DFT results

With r2SCAN, we obtain for tetragonal RbPt₄P (P4/mmm) a mass per unit volume of 11.55 g/cm³, an energy relative to the most stable decomposition products of 100 meV/atom, a cohesive energy Ec of 4.69 eV/atom and a DOS(EF) of 0.21 per eV per atom.
With HSEsol, we obtain for cubic RbNbBr₆ (F4̄3m) a net magnetic moment μ of 0.00 μB/atom.
With r²SCAN+D3, we obtain for tetragonal Ti₂ZnH₂ (I4/mmm) a computed electronic band gap of 0.00 eV.
Calculations on Pb3FeSb8O24 (P-31m) with r²SCAN+U+rVV10 yield a mean atomic volume of 13.8 Å^3/atom.
With r2SCAN, we obtain for tetragonal SrCd₂Ga₂ (I4/mmm) a mean atomic volume of 23.4 Å^3/atom.
With r²SCAN+rVV10, we obtain for orthorhombic NaCuMn₂O₆ (Cmcm) a compression modulus of 88 GPa.
Calculations on rhombohedral Nd₃Pt₃Bi₄ (R3m) with r2SCAN (remark: 4f moments left out; the magnetic order is undecided) yield a net magnetic moment μ of 0.07 μB/atom.
Calculations on orthorhombic ScSeCl (Pmmn) with PBE yield a mass per unit volume of 3.07 g/cm³, an energy relative to the most stable decomposition products of 8 meV/atom and a cohesive energy Ec of 4.64 eV/atom.
With r²SCAN+U, we obtain for monoclinic Li₄Fe₃WO₈ (C2) a mean atomic volume of 9.6 Å^3/atom.
With r2SCAN, we obtain for trigonal NaAgMnTe₂ (P3m1) a mass per unit volume of 5.30 g/cm³, an energy relative to the most stable decomposition products of -4 meV/atom and a cohesive energy Ec of 2.98 eV/atom.
Calculations on tetragonal CaFeSi (P4/nmm) with r²SCAN+rVV10 yield a computed electronic band gap of 0.00 eV.
In experiments on BP (F-43m), the volume is 11.77 Å³/atom (diffraction). With PBE, we obtain for wurtzite boron monophosphide (P6₃mc) a mean atomic volume of 11.8 Å^3/atom.